DFT results

| compound | space group | system | functional | result | expt. |
|---|---|---|---|---|---|
| skutterudite Ir2Sn3S3 | - | - | DFT (r2SCAN) | elastic shear modulus 67 GPa; Young modulus 168 GPa | - |
| PbSiO3 | R-3 | - | strained cells' levels (r2SCAN, without spin-orbit coupling) | deformation potential Ξ of the conduction band 3.7 eV | - |
| Fe3GaAl | R-3m | - | DFT (r2SCAN) | volume 13.7 Å3/atom | - |
| Ta4Ra5O15 | P-3m1 | - | DFT (r2SCAN) | r2SCAN-BTE κl ∥ a at room temperature 3.09 W/(m·K); b-axis lattice thermal conductivity at room temperature from the Boltzmann transport equation with r2SCAN 3.09 W/(m·K); κL along c at room temperature (r2SCAN-BTE) 2.21 W/(m·K); cutoff MFP giving half of the total lattice thermal conductivity at room temperature by the BTE with the r2SCAN meta-GGA 25.4 nm; isotope-pure κph at room temperature, averaged over directions (BTE, r2SCAN) 2.80 W/(m·K); τ_4ph⁻¹/τ_tot⁻¹ for heat-carrying modes (r2SCAN-BTE, T = 300 K) 7.2 % | - |
| GaCuZr4 | I422 | - | DFT (r2SCAN) | calculated VBM–CBM gap 0.00 eV | - |
| Ca2Rh3P | P4132 | - | DFT (r2SCAN) | calculated density 6.99 g/cm3; energy relative to competing phases 4 meV per atom; atomization energy per atom 4.78 eV/atom; electronic density of states at the Fermi level N(EF) 0.32 per eV per atom | - |
| Rh5Nb2 | Cmmm | - | DFT (r2SCAN) | elastic shear modulus 130 GPa; Young modulus 335 GPa | - |
| CuBaCl3 | Cmcm | - | r2SCAN+rVV10 | volume 25.1 Å3/atom | - |
| chalcopyrite GaAgS2 | - | - | hybrid DFT (HSE06) | volume 21.8 Å3/atom | volume = 21.30 Å³/atom (diffraction) |
| Hf3AlC | Cmcm | - | anisotropic Eliashberg theory in r2SCAN | anisotropic Eliashberg Tc (r2SCAN) 0.2 K | - |
| In4La3Ge | I4/mcm | (101) face | r2SCAN+rVV10 | surface energy σ 1.05 J/m^2 | - |
| π-ErBO3 | - | gap: HSE06, wavelength: 193, period: 100, width: 30, height: 118 | Meep, on r2SCAN with the gap of HSE06 | extinction ratio of the wire grid at 193 nm 0.3 dB; WGP transmission T (λ = 193 nm) 100 % | - |